Q: What does DFT-LDA give for Ga2 Ge2 Lu1 [No. 139]?
A: The density of states within about 0.2 eV of the Fermi energy is 0.410 states/eV per atom.

Task: estimate the r²SCAN result for Ga1 Mn1 [No. 198].
Answer: density of states within about 0.2 eV of the Fermi energy 0.554 states/eV per atom, spin polarisation near the Fermi level -69.19 % and largest local magnetic moment (spin contribution) 3.396 μ_B

Task: estimate the GGA-PBEsol result for Au3 Se1 Ta1 Te3 [No. 160].
Answer: minimum optical phonon frequency ω_min at the Γ point (imaginary modes negative) 35.37 1/cm

Task: estimate the r²SCAN result for Cu2 S4 Si1 Zn1 [No. 7] (+1% uniaxial strain along [100]).
Answer: unit-cell parameter a 6.173 angstrom, b-axis lattice constant 6.353 angstrom, c-axis length 9.599 angstrom, mass per unit volume 4.016 g cm⁻³, ⟨d_NN⟩ 2.205 angstrom and shortest center-to-vertex distance in the Zn coordination polyhedron 2.322 angstrom
Experimentally, Cu2 S4 Si1 Zn1 (Pc) has a = 6.134 Å (synchrotron powder X-ray diffraction, on the paper's own axes). Experimentally, unstrained Cu2 S4 Si1 Zn1 (orthorhombic wurtz-stannite, Pmn21) has a density of 3.94 g/cm³ (observed).

Q: What does GGA-PBEsol give for Ge6 Nb1 Ta2 [No. 21]?
A: The average volume per atom is 15.8 Å3/atom.

Task: estimate the B3PW91 result for Au2 In1 La1 O4 [No. 164].
Answer: calculated lowest direct band-gap energy E_dir 2.487 eV

Task: estimate the DFT-LDA result for As1 La1 S1 Sr1 [No. 160] (remark: doubtful: it includes the strain energy of another functional's geometry).
Answer: formation energy from the elements -1.84 eV/atom

Q: What does PET-OMat-S (machine-learned potential) give for L10 AuCu?
A: The average volume per atom is 14.9 Å3/atom.
When AuCu (P4/mmm) is measured, the volume is 14.39 Å³/atom (diffraction).

Q: What does r²SCAN+rVV10 give for Cu3 Ni2 Zn1 [No. 191] (on the lattice of MgNi2Cu3)?
A: The magnetic moment is 0.00 μB/atom.

Task: estimate the HSE result for Ge5 Si1 [No. 44].
Answer: average volume per atom 22.4 Å3/atom

Task: estimate the GFN1-xTB (tight binding) result for Al4NPAs2 [P-42m] (+2% biaxial strain in the (001) plane).
Answer: minimum optical phonon frequency ω_min at the Γ point (imaginary modes negative) 80.22 1/cm

Task: estimate the BEEF-vdW result for Al4 In1 P4 Sb1 [No. 160].
Answer: average volume per atom 23.7 Å3/atom